Simulation summary

Measurements on LaBr3 (P63/m) find an optical gap of 5.4 eV (10 K, synchrotron luminescence excitation spectra). DD-RSH-CAM gives LaBr₃ (lanthanum bromide) in #63 a theoretical band gap of 4.77 eV.
HSE predicts that PdNiCuSn in #119 has a theoretical band gap of 0.00 eV.
MGGAC predicts that Ce₂N₂Se in #164 has a theoretical band gap of 1.24 eV.
In experiments on unstrained Al4C3 (R-3m), the band gap is 3.0 eV (approximate value). r²SCAN gives rhombohedral aluminum carbide ((10-10) plane strained biaxially by -1%) a theoretical band gap of 1.58 eV.